First-principles data

- zinc-blende gallium phosphide(110) surface (F-43m), thickness t = 9.7 Å: PBE+D3 VBM depth below vacuum 5.4 eV; vs experiment: ionisation energy = 6.01 eV ((110) face)
- dhcp Al (P63/mmc), (0001) surface, 11.8 Å film: LDA vacuum work function 4.2 eV; vs experiment: Al (Fm-3m): work function = 4.2 eV (average value)